Computed values

crystal  space group  theory  volume [Å³/atom]  experiment
BaAgAuIn  R3m  r²SCAN  28.3  -
AgPS₂  C2/c, #15  r²SCAN  22.3  -
LiYbFeF₆  P1̄, #2  r2SCAN+U  12.3  -
Rb₂VBr₄  I4/mmm, #139  r2SCAN+U+rVV10  33.1  -
Zr₂Cu₅Zn₁₂  R3̄m, #166  r²SCAN  14.1  -
Sr₄RhGa  C2/c, #15  r²SCAN  34.8  -
SiOF2  Pnna  r2SCAN+rVV10  16.1  -
Sr₂Pd₅Ge₄  Cmce, #64  r²SCAN  20.0  -
BaMg₄In  Cmcm, #63  r²SCAN  29.0  -
Ga₄HCl₆  Pmn2₁, #31  r2SCAN+rVV10  23.6  volume 24.18 Å³/atom (150 K, diffraction)
RaEuBr4  C2/c  r2SCAN+rVV10  35.3  -
K₄HfTe₄  P4₂/nmc, #137  r2SCAN+rVV10  41.1  -